DFT results

| formula | space group | case | functional | remark | result | measured |
|---|---|---|---|---|---|---|
| Fe5Ta4Ti | P4/mmm, tetragonal | - | DFT (PBEsol) | - | lattice constant a 3.005 Å; lattice constant c 15.07 Å; density 12.82 g/cm³; mean distance to the nearest neighbour 2.600 Å; shortest distance from Fe to its first shell of neighbours 2.573 Å; longest distance from Fe to its first shell of neighbours 3.020 Å | - |
| NiPS3 | C2/m, monoclinic | - | HSEsol | - | calculated smallest direct gap 2.857 eV; largest spin moment on one atom 1.472 μB | band gap 1.6 eV, ordered moment 1.05 μB (monoclinic layered honeycomb, for Ni, quoted from earlier experiment) |
| BaMnP2V | F222, orthorhombic | - | DFT (PBEsol) | not the ground state | net moment 0.4 μB per atom | - |
| montroydite (HgO) | Pnma | - | rev-vdW-DF2 | - | hole mass (harmonic mean over directions) 1.276 m_e; median energy of the optical transitions 4.934 eV | - |
| As2S3 | P-1, triclinic | - | HSE06+D3 | - | calculated smallest direct gap 3.052 eV | As2S3 (phase not stated): smallest direct gap 2.8 eV (single crystal, absorption) |
| Cu4ScTi | P4/mmm, tetragonal | - | DFT (PBEsol) | - | density of states within about 0.2 eV of the Fermi level 0.450 states/eV per atom; spin polarisation near the Fermi level 13.66 %; largest spin moment on one atom 0.192 μB | - |
| Bi2CuKO2Se2 | P-4m2, tetragonal | - | MACE-MPA-0 (machine-learned potential) | - | volume 21 Å³ per atom | - |
| In6GaAlN8 | P3m1 | -1.2% biaxial strain in the (0001) plane | DFT (PBEsol) | - | hole mass (harmonic mean over directions) 0.140 m_e; energy relative to the unstrained cell 3.939 meV/atom; mean in-plane stress, positive in tension -3.595 GPa | - |
| GeS3Sn | P-31m, trigonal | - | vdW-DF3-opt1 | - | calculated band gap 0.0 eV | GeS3Sn (monoclinic): band gap 2.23 eV |
| B3GaN4 | Imm2, orthorhombic | under an applied pressure of 2 GPa | r²SCAN+D3(BJ) | - | lattice constant a 2.638 Å; lattice constant b 12.70 Å; lattice constant c 4.733 Å; density 3.313 g/cm³; mean distance to the nearest neighbour 1.498 Å; shortest distance from B to its first shell of neighbours 1.348 Å | - |
| Al3In2P2Sb3 | Cm, monoclinic | lattice fixed to that of Al3In2As2Sb3 | DFT (PBEsol) | - | hole mass (harmonic mean over directions) 0.118 m_e | - |
| N4RuTi2Zr | P-6m2, hexagonal | - | DFT (r2SCAN) | - | energy of formation -1.0 eV per atom | - |
| CSe2 | Cmce | at 0.5 GPa | rVV10 | - | calculated band gap 1.5 eV | - |
| PdCo2PtIn2 | P3m1 | - | HSE12s | doubtful: the cells may differ in a second way, such as a distortion that only some of them made, so their differences needn't come from the stated change | net moment 0.7 μB per atom | - |
| CCaRh | P42/mmc, tetragonal | - | SevenNet-l3i5 (machine-learned potential) | doubtful: it relaxed to a cell whose proportions differ from the given one's by over 8% | bulk modulus 93 GPa | - |
| Al4CaMg | F-43m, cubic | - | MACE-MPA-0 (machine-learned potential) | - | volume 20 Å³ per atom | - |
| RuNi3Cu4 | P-4m2 | - | DFT-LDA | doubtful; without LO-TO splitting | top optical phonon 288 cm⁻¹ | - |
| V2W5 | C2/m, monoclinic | - | DFT (r2SCAN) | - | calculated band gap 0.0 eV | - |
| Al8P5Bi3 | Amm2 | - | PET-OMat-S (machine-learned potential) | - | shear modulus (Hill average) 32.27 GPa; Young's modulus (Hill average) 82.15 GPa; Poisson's ratio (Hill average) 0.273; longitudinal speed of sound in a polycrystal 4.981 km/s; transverse speed of sound in a polycrystal 2.784 km/s; elastic Debye temperature 316.1 K | - |
| Al2NbNi2Rh3 | P3m1, trigonal | lattice fixed to that of NbNi2Cu3Al2 | DFT (r2SCAN) | - | mean distance to the nearest neighbour 2.405 Å; mean distance from the Rh site to its first shell of neighbours 2.610 Å | - |
| S2Sb | Pa-3, cubic | - | PET-OMAD-S (machine-learned potential) | doubtful: it includes the strain energy of another functional's geometry | energy relative to the C2/m structure 218.8 meV/atom | - |
| wolframite NiO4W | - | - | HLE17 | - | net moment 0.3 μB per atom | - |
| NiRu | Pm-3m | - | revTPSS | - | volume 12 Å³ per atom | - |
| BaNi2Si | P63/mmc, hexagonal | - | DFT (r2SCAN) | - | energy of formation -0.4 eV per atom | - |